Ag1 Ba1 Cu1 Se4 Si1 (I-4)
functional: r2SCAN+rVV10
magnetic moment: 0.00 μB/atom

Na2Mn3SiO6 (P31m)
functional: HSE06
formation energy: -2.17 eV/atom

Bi1 F6 K1 Tl1 (P31c)
functional: HSE06
theoretical least direct gap: 4.09 eV
theoretical band gap with spin-orbit coupling: 3.96 eV

Fe1 In1 Mg3 N4 (P1)
functional: r2SCAN
density: 4.31 g/cm³
energy above competing phases: 12 meV/atom
cohesive energy: 4.05 eV/atom

BiNbO4 (P21/c)
functional: r2SCAN+rVV10
volume: 14.0 Å³/atom
expt.: BiNbO4 (P-1): volume 13.55 Å³/atom (diffraction)

BiFe2SbO6 (R3)
functional: r2SCAN+U
volume: 12.9 Å³/atom

C1 Sn4 (Cmcm)
functional: r2SCAN
formation energy: 0.07 eV/atom

Cd4 Hg2 Te7 Tl2 (Cm)
functional: an optimally tuned hybrid with spin-orbit coupling
theoretical band gap: 1.18 eV

Ba3LaRu2O9 (P63/mmc)
functional: r2SCAN
volume: 15.5 Å³/atom

Ba3Ti2S6 (I4/mmm)
functional: HSE06
magnetic moment: 0.00 μB/atom

Cr2 Mn1 Te6 V1 (R-3)
functional: r2SCAN
largest atomic moment: 4.15 μB
magnetisation: 0.54 T
size of the spin polarisation at Fermi level: 88 %
lead of parallel spins over the best other order: 50 meV per magnetic atom

GeNbO4 (Cc)
functional: PET-MAD, harmonic, on a structure that the potential relaxed and DFT didn't
lowest optical phonon at Γ (negative if imaginary) by a learned potential: 76 cm⁻¹
highest phonon at Γ without the LO shift by a learned potential: 888 cm⁻¹
lowest phonon among the waves that double the cell (negative if imaginary) by a learned potential: 41 cm⁻¹
most imaginary phonon (negative, or 0 if there is none) by a learned potential: 0 cm⁻¹
top of the phonon spectrum by a learned potential: 923 cm⁻¹
mean phonon frequency by a learned potential: 367 cm⁻¹

Co1 Ir1(213) surface (I4_1/amd)
functional: r2SCAN
work function: 4.88 eV

Fe1 Ir2 Re3 (P-6m2)
functional: r2SCAN
bulk modulus: 337 GPa

YC (I4/mmm)
functional: r2SCAN+rVV10
formation energy: -0.18 eV/atom

CrAgGe2 (Pmm2)
functional: r2SCAN
density: 6.58 g/cm³
energy above competing phases: 56 meV/atom
cohesive energy: 3.48 eV/atom
states at Fermi level: 0.14 per eV per atom

Ca2 Ge2 O8 (P-1)
functional: r2SCAN
density: 3.52 g/cm³
energy above competing phases: 85 meV/atom
cohesive energy: 4.92 eV/atom

K1 Po2 Zn2 (C2/m)
functional: r2SCAN
formation energy: -0.47 eV/atom

MnZnAl2 (P4/mmm)
functional: r2SCAN
magnetic moment: 0.76 μB/atom

Bi1 O5 Y2 (P2_1/c)
functional: r2SCAN+rVV10
energy above competing phases: 22 meV/atom
cohesive energy: 6.10 eV/atom

I8 Li6 Mg1 (Fm-3m)
functional: HSE06
theoretical band gap: 4.49 eV

Ga1 Mn1 Si1 (P4mm)
functional: r2SCAN
density: 6.04 g/cm³
energy above competing phases: 76 meV/atom
cohesive energy: 3.73 eV/atom
states at Fermi level: 0.33 per eV per atom

B1 Os5 Re4 (P-3m1)
functional: r2SCAN
magnetic moment: 0.00 μB/atom

LiAlH4 (Pbcn)
functional: r2SCAN
shear modulus: 44 GPa
Young's modulus: 102 GPa